Calculated properties

tetragonal lead titanium oxide (P4mm) by GW (G0W0@PBEsol) → calculated smallest direct gap 4.447 eV
Cd2Zn5STe6 (R3m) by HSE06 hybrid DFT → calculated smallest direct gap 1.092 eV
zincblende carborundum by DFT (PBE) → calculated smallest direct gap 4.530 eV; vs measured: smallest direct gap 6.0 eV (3C, 298 K)
Sr2ZrPbO6 (P4mm) by DFT (PBE) → calculated smallest direct gap 1.428 eV
rhombohedral barium titanium oxide, [0001] axis strained uniaxially by -1.5% by GW (G0W0@PBEsol) → calculated smallest direct gap 4.093 eV; vs measured: unstrained BaTiO3 (tetragonal, P4mm): smallest direct gap 3.13 eV (single crystal, 298 K, from k^2 extrapolation, optical absorption edge)
stannite-type Cu2HgSnSe4 by HSE06 hybrid DFT → calculated smallest direct gap 0.309 eV; vs measured: band gap 0.17 eV (stannite, 300 K, direct)
antiperovskite Ca3SnO (Pm-3m) by HSE06 hybrid DFT → calculated smallest direct gap 0.314 eV
Zn8S7Se (P3m1) by HSE06@PBE → calculated smallest direct gap 2.754 eV
Sr3HfTi2O9 (Cmmm), +2% biaxial strain parallel to (001), zero out-of-plane strain by DFT (PBEsol) → calculated smallest direct gap 2.378 eV
α-trisilicon tetranitride (P31c), -3.6% biaxial strain parallel to (0001), zero out-of-plane strain by r2SCAN meta-GGA → calculated smallest direct gap 5.834 eV; vs measured: unstrained Si3N4 (P31c): optical gap 5.6 eV (powder, diffuse reflectance edge)
baddeleyite-type titanium(IV) oxide, strained +4.5% in shear between [001] and [010] by r2SCAN meta-GGA → calculated smallest direct gap 2.749 eV; vs measured: unstrained TiO2 (anatase, I41/amd): smallest direct gap 3.5 eV
InB7N8 (Amm2), at 1 GPa by DFT-LDA → calculated smallest direct gap 0.718 eV
Cd4SSeTe2 (P3m1), uniaxially strained by +2% along [0001], zero transverse strain by revPBE → calculated smallest direct gap 0.199 eV
α-gallium mononitride, +1.5% biaxial strain parallel to (0001), zero out-of-plane strain by GW (G0W0@PBE) → calculated smallest direct gap 2.661 eV; vs measured: unstrained GaN (P63mc): band gap 3.39 eV (bulk)
WMoS4, 2D form, under an in-plane biaxial strain of -1% by HSE06@PBE → calculated smallest direct gap 2.354 eV
BIBO (BIBO) by HSE06@PBE → calculated smallest direct gap 5.741 eV
Cd3S3O10 (P21), with the lattice vectors of Cd3Se3O10 by HSE06@PBE → calculated smallest direct gap 4.607 eV
alpha-titanium nitride bromide (Pmmn) by DFT-LDA → calculated smallest direct gap 0.458 eV
LiCd5O3F5 (R3m) by DFT-LDA → calculated smallest direct gap 0.769 eV
GeSi2N4 (Pm), at 1.5 GPa by DFT (PBE) → calculated smallest direct gap 3.950 eV
AlNO4 (P3121), strained +4.5% in shear between [0001] and [1-100] by PBE0@PBE → calculated smallest direct gap 8.713 eV
trigonal elemental selenium (P3221), at 2 GPa by PBE+D3 → calculated smallest direct gap 0.403 eV; vs measured: Se (P3221) at ambient pressure: smallest direct gap 1.95 eV (at an unstated temperature)
Mo2S3Te (P3m1) by DFT-LDA → calculated smallest direct gap 1.014 eV
PbSnSe2 (R-3m) by HSE06 hybrid DFT → calculated smallest direct gap 0.356 eV
CsRbSn2Br6 (P4/mmm), +2% isotropic strain within the (100) plane by HSE06@PBE → calculated smallest direct gap 1.082 eV
Bi2ScAlO6 (P4/mmm), at 4 GPa by PBE0 → calculated smallest direct gap 2.845 eV
ZrSnS2Se2, 2D form by HSE03 → calculated smallest direct gap 0.990 eV
PbSiC2 (P3m1), with the lattice vectors of SnSiC2 by GW (G0W0@PBEsol) → calculated smallest direct gap 1.905 eV
Cs4RhAuC4 (P-3m1) by DFT (PBEsol) → calculated smallest direct gap 0.877 eV
diamond cubic Si (Fd-3m) by HSEsol → calculated smallest direct gap 3.303 eV; vs measured: smallest direct gap 3.4 eV (diamond, approximate)
Sn2HfTiO6 (Fm-3m) by r2SCAN meta-GGA → calculated smallest direct gap 2.164 eV
In2Ga3AlP6 (Cm) by DFT (PBEsol) → calculated smallest direct gap 1.123 eV